Simulation summary

Crystal  Symmetry  Case  measured  Method  Remark  Result
W3ReSSe7  P1  -  -  r2SCAN+rVV10  doubtful: the cell's symmetry or starting geometry may have kept it from a lower structure  density of states within about 0.4 eV of the Fermi level 0.200 states/eV per atom
Li2PbSnS2Se2  C2  S-site O, on 1 of 8 sublattice sites  -  HSE06  -  computed widest gap near the Fermi level 2.488 eV; computed gap between filled and empty levels 2.488 eV
KCuTe  P-6m2  (11-20) surface plane, slab thickness = 19.7 Å  -  HSE06  -  mean distance to the nearest neighbour 2.847 Å; distance between the film's outermost nuclei 18.19 Å; shortest distance between two atoms 2.430 Å
SrS2O6  -  S-site Cl in a sheet, Cl doping level: 25%  -  MS2  -  net spin moment of the cell 1 μB; largest spin moment on one atom 0.207 μB
In4GaAs3Sb2  Cm  -  -  r2SCAN  -  lattice constant a 14.55 Å; lattice constant b 4.383 Å; lattice constant c 10.72 Å; density 5.564 g/cm³; mean distance to the nearest neighbour 2.621 Å; β of the conventional cell 119.5 °
Cd4S3Te  Cm  (0 1 0) surface plane, slab thickness = 4.2 Å  -  HSE06  -  computed smallest direct gap 3.227 eV
KCl2  C2/m  (0 1 0) surface plane, slab thickness = 6.5 Å  -  TASK  -  computed band gap 3.08 eV
SrCaO2  I41/amd  -  -  PBEsol  -  static dielectric constant 23.2
CdZn3S4  Pmn21  (1 0 0) surface plane, slab thickness = 9.6 Å  Cd0.25Zn0.75S (alloy, P63mc): band gap 3.2 eV (film, optical absorption)  HSE06  -  computed smallest direct gap 3.360 eV
BaIr2RhGa4  R-3m  Ir-site Pt, on 1 of 8 sublattice sites  -  r2SCAN  -  lattice constant a 4.239 Å; lattice constant c 28.92 Å; mean distance from the doped site to its 10 nearest neighbours 2.760 Å; change in volume per atom 0.282 %
Zr2TiMoC4  C2/m  -  -  r2SCAN  -  density of states within about 0.4 eV of the Fermi level 0.324 states/eV per atom
TaNbCrFe  P4mm  (1 1 0) surface plane, slab thickness = 6.5 Å  -  r2SCAN  -  mean distance to the nearest neighbour 2.609 Å; distance between the film's outermost nuclei 4.537 Å; shortest distance between two atoms 2.527 Å